Crystal  Symmetry  Functional  Remark  Formation energy [eV per atom]  experimental value
Zr8C4O  P-4m2  TM  doubtful: it includes the strain energy of another functional's geometry  -1.06  -
MnCuSi  Cm, No. 8  SevenNet-l3i5 (machine-learned potential)  -  -0.14  -
Zr3CrSe6  R-3, No. 148  PET-OMat-S (machine-learned potential)  -  -1.19  -
Ru5RhCo10  C222, No. 21  PET-OMat-S (machine-learned potential)  -  0.15  -
ZrNiSi3  Cmmm, No. 65  optB86b-vdW  doubtful: it includes the strain energy of another functional's geometry  -0.62  -
CrMnPt4Al2  P4mm, No. 99  r²SCAN  doubtful: it includes the strain energy of another functional's geometry  -0.82  -
CrPd12Zn3  P4/mmm  r²SCAN  doubtful: it includes the strain energy of another functional's geometry  -0.26  -
MgTi2B6  P6/mmm, No. 191  vdW-DF-cx  doubtful: it includes the strain energy of another functional's geometry  -0.77  -
Ti8Cr  I4/mmm, No. 139  HSE06  -  0.26  -
Pb5SSe3Te  I4mm  MACE-MPA-0 (machine-learned potential)  -  -0.52  -
Ag3CuIn4Te8  P-4, No. 81  revTPSS  doubtful: it includes the strain energy of another functional's geometry  -0.17  -
RuCuZn2  Fm-3m, No. 225  LDA  doubtful: it includes the strain energy of another functional's geometry  -0.08  -
FeCo2Pb  Fm-3m, No. 225  HSE06  -  0.10  -
AuPd4  R-3m  PET-OMat-S (machine-learned potential)  -  -0.02  -
NaLiTiTeO6  R3  HSE06  -  -2.08  -
Hf2C3  Cmcm  r²SCAN  -  -0.22  -
V4HfSiN2  P-6m2  SevenNet-0 (machine-learned potential)  -  -0.72  -
Y3ScGeBiTe2  Pm, No. 6  PBEsol  -  -1.17  -
Ni3GeSe4  Pc, No. 7  MACE-MPA-0 (machine-learned potential)  -  -0.21  -
Cr4MoN3  P63/mmc, No. 194  PET-OMat-S (machine-learned potential)  not the ground state  -0.28  -
Cd2GaBiO6  R3, No. 146  PBEsol  -  -1.24  -
rock-salt scandium phosphide  -  AM05  -  -1.51  formation enthalpy = -343 kJ/mol (298 K, Knudsen effusion at 1767-2209 K)
V2Mn3Au  P63/mmc, No. 194  r²SCAN  -  0.28  -
In2Te3 (indium(III) telluride)  I41md, No. 109  LDA  doubtful: it includes the strain energy of another functional's geometry  -0.19  In2Te3 (cubic, F-43m): formation enthalpy = -191 kJ/mol
MnFe3Co3Pt  P4mm, No. 99  HSE06  not the ground state; doubtful: it relaxed to a cell whose proportions differ from the given one's by over 8%  -0.24  -
VNi5Cu2  I4/mmm  r²SCAN  doubtful: it includes the strain energy of another functional's geometry  -0.08  -
full-Heusler MnCo2Sn  -  OFR2  -  -0.16  formation enthalpy = -0.1617 eV/atom (powder, 298 K, high-temperature direct synthesis calorimetry)
ZrNb3MoN5  Imm2, No. 44  TM  doubtful: it includes the strain energy of another functional's geometry  -1.10  -
Pb2Sn3HgTe6  C2/m, No. 12  r²SCAN  -  -0.30  -
Ta5BSn3  P63/mcm, No. 193  r²SCAN  -  -0.12  -
Hf2PtNiSi2  R3m, No. 160  RPA@r2SCAN  -  -0.84  -
TlAg2BiCl6  R-3, No. 148  PBEsol  -  -0.79  -